Calculated properties

Q: What does DFT-r2SCAN give for Bi2SiO5 (Cmcm)?
A: The enthalpy of formation is -1.98 eV per atom.

Q: What does r2SCAN+rVV10 give for a fcc lanthanum(311) slab (Fm-3m)?
A: The work function Φ is 3.02 eV.
Experiment gives La (P63/mmc) a work function of 3.3 eV (value at 0 K).

Task: estimate the DFT-HSE06 result for Ag1 Te2 Y1 (P-421m).
Answer: computed E_gap 1.46 eV

Task: estimate the DFT-r2SCAN result for Vac_Cu^0 in Cu4 Na2 S3 (C2/m).
Answer: change in net spin moment caused by a single vacancy 0.00 Bohr magnetons

Task: estimate the DFT (LDA) result for O9 Ta3 Y1 (P21/m).
Answer: bulk modulus K 153 GPa

Q: What does r2SCAN, at 300 K with vibrations give for N1 Ti2 Zr1 (Cmmm)?
A: The r2SCAN volume at 300 K including vibrational effects is 15.25 Å3/atom.

Q: What does PBEsol+U+V (U and V by linear response) give for CuV2O6 (copper metavanadate) (P-1) (element: Cu)?
A: The largest magnetic moment on any atom calculated with PBEsol+U+V is 0.74 Bohr magnetons.

Q: What does DFT-HSE06 give for SbSiTe3 (R-3)?
A: The computed E_gap is 1.15 eV.
In experiments on it, the band gap is 0.6 eV (powder, optical absorption edge).

Q: What does DFT-r2SCAN give for a Co3 Ru4(01-12) slab (R-3m)?
A: The work function Φ is 4.56 eV.

Task: estimate the r2SCAN+rVV10 result for an A15 Nb3Te(110) slab.
Answer: surface energy 1.89 J m-2

Q: What does G0W0@r2SCAN (with r2SCAN's spin-orbit coupling added) give for Mg1 Si1 Te4 Tl2 (I-42m)?
A: The computed Eg^dir (G0W0+SOC) is 1.31 eV and the computed Eg,dir − Eg (G0W0+SOC) is 0.00 eV.

Task: estimate the DFT-r2SCAN result for Ce2 Ge3 Rh1 (Pmm2).
Answer: magnetization M 0.15 μB per atom

Q: What does r2SCAN+rVV10 give for a Ge2 Te3(10-13) slab (P-31m)?
A: The surface energy is 0.26 J m-2.

Task: estimate the DFT-r2SCAN result for Zr3N4 (C2/m) (no spin).
Answer: calculated density 5.75 g/cc and energy of cohesion 6.97 eV per atom
As measured, Zr3N4 (phase not stated) has a density of 5.9 g/cm³.

Task: estimate the DFT-r2SCAN result for chalcopyrite-type zinc germanium phosphide.
Answer: r2SCAN electronic dielectric constant 10.56
Measurements on ZnGeP2 (I-42d) find an electronic permittivity of 10.07 (chalcopyrite).

Task: estimate the r2SCAN+rVV10 result for Te2 Tl1 (Cmcm).
Answer: calculated density 7.01 g/cc, decomposition energy (negative if stable) 74 meV/atom, energy of cohesion 2.57 eV per atom and electronic DOS g(EF) 0.30 per eV per atom

Q: What does DFT-r2SCAN give for He_i in C2 Ta1 Ti2 (C2/c)?
A: The He–host binding energy for a single guest atom is -2.90 eV, the volume change on inserting one He atom is 4.5 Å3 and the change in total magnetic moment of the cell on adding one He atom is 0.00 Bohr magnetons.

Q: What does DFT-r2SCAN give for an Au2 Ca1 Ga2 Zr1(10-13) slab (P-6m2)?
A: The surface energy is 1.24 J m-2.

Task: estimate the r2SCAN+rVV10 result for Ba1 O2 Y2 (I4/mmm).
Answer: bulk modulus K 36 GPa

Q: What does DFT-r2SCAN give for N4 Y1 Zr3 (R-3m)?
A: The V/N is 12.6 Å3/atom.

Q: What does the study of a defect (r2SCAN, against HSE06's band edges) give for interstitial O in InAlN2 (Pmc21)?
A: The ΔHf of the defect at EF = E_VBM + Eg/2 in its most favorable growth limit is 3.66 eV and the energy to form the interstitial from its elemental reservoir at a mid-gap Fermi level is 0.19 eV.

Task: estimate the DFT-r2SCAN result for a (11-20) slab of Fe2Si (diiron silicide) (P-3m1).
Answer: surface energy 2.11 J m-2

Task: estimate the r2SCAN+rVV10 result for CuSc5Se4 (I4/m).
Answer: elongation of the equilibrium crystal shape 1.03, equilibrium morphology flatness 1, proportion of the equilibrium particle surface occupied by the dominant facet type 42 %, weighted surface energy of the Wulff shape 0.88 J m-2, formation energy of a 5 nm nanoparticle -1.361 eV per atom and Wulff shape sphericity Ψ 0.848

Q: What does DFT-r2SCAN give for Al1 La3 Ni3 (Cmcm)?
A: The V/N is 21.5 Å3/atom.

Q: What does r2SCAN+rVV10 give for Ag3 Zr2 (P4/nmm)?
A: The enthalpy of formation is -0.09 eV per atom.

Task: estimate the DFT-r2SCAN result for aragonite (calcium carbonate).
Answer: shear modulus μ 39 GPa and modulus of elasticity 99 GPa
As measured, CaCO3 (Pnma) has a shear modulus of 38.8 GPa (aragonite, isotropic polycrystal average) and a Young's modulus of 92.6 GPa (aragonite).

Task: estimate the r2SCAN+D4 result for CdBi (C2/m).
Answer: shear modulus μ 17 GPa and modulus of elasticity 43 GPa

Q: What does DFT-r2SCAN give for O10 Sn4 Ti1 (P42/mnm)?
A: The magnetization M is 0.00 μB per atom.

Q: What does r2SCAN+rVV10 give for ZnAs2 (P21/c)?
A: The V/N is 22.9 Å3/atom.
Experiment gives ZnAs2 (P21/c) a volume of 23.29 Å³/atom (diffraction).

Task: estimate the DFT-r2SCAN result for Cu4 Gd1 Y1 (Imm2).
Answer: enthalpy of formation -0.22 eV per atom

Q: What does DFT-r2SCAN give for an ordered Ga0.75Al0.25N(120) slab (Pmn21)?
A: The surface energy is 2.05 J m-2.

Task: estimate the DFT-r2SCAN result for Ca1 Ga2 Mg6 (C2/m).
Answer: V/N 23.8 Å3/atom